Computed values

Task: estimate the PBEsol result for BaCdPb (space group P6_3/mmc).
Answer: formation enthalpy -0.47 eV per atom

Task: estimate the rev-vdW-DF2 result for 1T-HfTe2 (space group P-3m1) (at 0.5 GPa).
Answer: lowest Γ-point phonon frequency excluding acoustic modes (imaginary reported as negative) 90.60 cm^-1

Task: estimate the HSE06 result for ordered GaP0.4As0.6 (space group I-4m2).
Answer: calculated lowest direct bandgap 1.797 eV
In the lab, GaP0.4As0.6 (alloy, F-43m) shows a band gap of 1.91 eV (300 K).

Q: What does PBEsol give for Sr2ScSbO6 (space group R-3)?
A: The formation enthalpy is -2.78 eV per atom.

Task: estimate the r2SCAN result for ordered In0.75Al0.25As (space group P3m1) (+1.5% biaxial strain in the (0001) plane, other dimensions held).
Answer: lowest Γ-point phonon frequency excluding acoustic modes (imaginary reported as negative) 39.09 cm^-1

Task: estimate the SevenNet-0 (machine-learned potential) result for AgNiP (space group P-6m2) (remark: doubtful: it relaxed to a cell whose proportions differ from the given one's by over 8%).
Answer: single-crystal elastic constant C11 198.7 GPa, single-crystal elastic constant C12 236.1 GPa, single-crystal elastic constant C13 76.09 GPa, single-crystal elastic constant C33 84.99 GPa and single-crystal elastic constant C44 -1.36 GPa

Task: estimate the SevenNet-0 (machine-learned potential) result for TaTiMo2 (space group C2/m).
Answer: incompressibility 201 GPa

Task: estimate the PBEsol result for NiPtAl2 (space group I-4m2).
Answer: density of electronic states g(E) within roughly 0.2 eV on either side of the Fermi level 0.238 states/eV per atom and average Fermi velocity 7.763 10⁵ m/s

Q: What does r2SCAN+SOC give for VTa2 (space group I4/mmm)?
A: The cell volume per atom is 16.5 Å^3/atom.

Task: estimate the r2SCAN result for Cs2SnF6 (space group P-3m1).
Answer: lowest Γ-point phonon frequency excluding acoustic modes (imaginary reported as negative) 56.40 cm^-1, average ε_∞ 2.205, long-wavelength index of refraction (isotropic average) 1.485 and birefringence Δn (n_e − n_o) -0.021

Task: estimate the r2SCAN result for In2SbSe (space group P4/mmm) (on the lattice of In2SbTe) (remark: without LO-TO splitting).
Answer: maximum zone-center phonon frequency (no LO-TO splitting) 131 cm^-1

Task: estimate the HISS result for KLiCdO2 (space group C2/m).
Answer: calculated band-gap energy 3.31 eV